First-principles data

Compound, Symmetry, Case, Method, Result, lab value
Sn2GeSi5, Amm2, -, sX-LDA, "computed direct gap Eg,dir 0.426 eV", -
rhombohedral barium titanate, -, -, HSE06, "computed direct gap Eg,dir 4.119 eV", "BaTiO3 (tetragonal, P4mm): smallest direct gap = 3.05 eV (single crystal, 298 K, from k^2 extrapolation, optical absorption edge)"
C6H2Cl2O4, "P2_1/c, #14", (001) plane strained biaxially by -1%, r2SCAN, "computed direct gap Eg,dir 1.205 eV", -
B2PAs, "R3m, #160", (10-10) plane strained biaxially by +1.2%, PBEsol, "computed direct gap Eg,dir 2.651 eV", -
calcium nitride (Ca3N2), "P6_3/mmc, #194", -, HSE06, "computed direct gap Eg,dir 2.336 eV; median optical excitation energy 5.829 eV", "Ca3N2 (α, anti-bixbyite, Ia-3): band gap = 1.55 eV"
C12H14Cl2N2O8, "P-1, #2", under 4.5 GPa pressure, rVV10, "computed direct gap Eg,dir 3.267 eV", -
tin diselenide (SnSe2), "R-3m, #166", -, HSE06+D3(BJ), "computed direct gap Eg,dir 1.619 eV", SnSe2 (P-3m1): smallest direct gap = 1.62 eV (optical measurement)
LaCrS3, "R-3, #148", -, HSE06, "computed direct gap Eg,dir 1.442 eV; largest single-site spin moment (m_max) 3.002 μB", -